Formula  Space group  Case  observed  Functional  Remark  Result
monoclinic KRbSnI6  Pc  -  -  r2SCAN  -  theoretical density 4.243 g/cm3; mean nearest-neighbour distance 3.059 Å; a-axis lattice constant 8.126 Å; lattice parameter b 8.356 Å; cell length c 14.09 Å; interaxial angle β in the conventional cell 124.7 °
(11-20)-oriented rhombohedral YPt2Al surface  R-3m  4.3 Å thin film  -  optB88-vdW  -  E_vac − EF 4.2 eV
tetragonal In2GaAlAs4  P-4m2  -  -  HSE06  -  computed largest gap near EF 1.036 eV; computed highest occupied to lowest unoccupied eigenvalue gap 1.036 eV
triclinic Fe4Rh4Ni5  P-1  neutral Fe-on-Rh antisite (FeRh), 26-atom supercell  -  r2SCAN  -  near-Fermi-level density of states (DOS, window half-width ≈ 0.4 eV) 0.661 states/eV per atom; spin polarization ratio near the Fermi energy -41.19 %; M_tot per cell 40.98 μB; largest atomic spin magnetic moment 3.273 μB
Bi2Te3  R3m  sheet, 2 layers  -  HSE06+D3  -  effective mass of electrons 0.09 mₑ
monoclinic In4GaP4Sb  Cm  substitutional O impurity at the P site (OP) (site 2 of 4), 1/12 substitution  -  r2SCAN  -  a-axis lattice constant 7.218 Å; lattice parameter b 4.167 Å; cell length c 17.30 Å; average distance from the dopant site to its 4 nearest neighbors 2.250 Å; ΔV_atom/V_atom -2.340 %
monoclinic Si  P21/m  Ga at a substitutional site (GaSi) (site 6 of 9), 1/36 substitution  -  r2SCAN  -  a-axis lattice constant 6.656 Å; lattice parameter b 3.830 Å; cell length c 14.81 Å; average distance from the dopant site to its 4 nearest neighbors 2.393 Å; ΔV_atom/V_atom 0.337 %
YSI  -  substitutional Br impurity at the S site (BrS) in a sheet, 1/12 substitution  -  PBEsol  -  computed largest gap near EF 2.340 eV; computed highest occupied to lowest unoccupied eigenvalue gap 0.000 eV
W6Mo3Cr3C7N5  P1  -  -  vdW-DF2  -  near-Fermi-level density of states (DOS, window half-width ≈ 0.4 eV) 0.337 states/eV per atom
(010)-oriented monoclinic AuAg3 surface  C2/m  5.7 Å thin film  -  PBEsol  -  E_vac − EF 4.4 eV
SrMgPdSi2  I-4m2  (100) surface, 6.3 Å film  -  PBEsol  -  near-Fermi-level density of states (DOS, window half-width ≈ 0.2 eV) 0.437 states/eV per atom
hexagonal KAg2  P63/mmc  substitutional Hf impurity at the K site (HfK), 1/12 substitution  -  HSE06  doubtful  substitution energy 2.2 eV
triclinic Sr4Zr4O11  P1  neutral vacancy on the Zr sublattice (VZr) (site 3 of 4), 38-atom supercell  -  HSE06  -  computed largest gap near EF 5.280 eV; computed highest occupied to lowest unoccupied eigenvalue gap 5.280 eV
(100)-oriented zircon-type YbVO4 surface  -  10.5 Å thin film  -  PBEsol  -  mean nearest-neighbour distance 1.788 Å; slab thickness between the outermost nuclei 9.499 Å; separation of the closest pair of atoms 1.667 Å
(001)-oriented orthorhombic CrRu3 surface  Pmmn  9.2 Å thin film  -  MACE-MPA-0 (machine-learned potential)  -  surface energy 2.6 J m-2
chalcopyrite AgAlS2  I-42d  V substituting for Al, 1 in 8  -  r2SCAN  -  a-axis lattice constant 5.724 Å; cell length c 10.41 Å; average distance from the dopant site to its 4 nearest neighbors 2.305 Å; ΔV_atom/V_atom 0.371 %
monoclinic VTe2  C2/m  -  -  rMS-RPBEl  -  magnetic moment 0.4 μB/atom
rhombohedral GaAl7As4Sb4  R3  neutral Al self-interstitial (Al(i)), 32-atom simulation cell, with respect to the elemental phases  -  r2SCAN  -  ΔEf 2.0 eV
Ba8RhPtAg2  P2/m  neutral Ag vacancy, 24-atom cell, from the pure elements  -  r2SCAN+SOC  doubtful: it includes the strain energy of another functional's geometry  ΔEf 0.3 eV
orthorhombic Zn7S3Te4  Imm2  -  -  HSE06  -  computed energy band gap 1.6 eV
tetragonal Ca2RhPd3Ge4  P-4m2  neutral vacancy on the Pd sublattice (VPd) (4-fold site), 40-atom simulation cell, with respect to the elemental phases  -  SevenNet-l3i5 (machine-learned potential)  -  ΔEf 1.3 eV
triclinic MgCu2P2O8  P1  neutral vacancy on the Cu sublattice (VCu) (site 2 of 2), 26-atom simulation cell, with respect to the elemental phases  -  r2SCAN+D4  doubtful: it includes the strain energy of another functional's geometry  ΔEf 4.0 eV
Sr3V2O8  R-3m  -  optical gap = 3.75 eV (powder, diffuse reflectance edge)  HSE06  -  computed energy band gap 5.2 eV
L10 AuCu  P4/mmm  substitutional Mn impurity at the Cu site (MnCu), 1/16 substitution  -  HSE06  -  near-Fermi-level density of states (DOS, window half-width ≈ 0.4 eV) 0.247 states/eV per atom; spin polarization ratio near the Fermi energy -5.61 %; M_tot per cell 4.584 μB; largest atomic spin magnetic moment 4.504 μB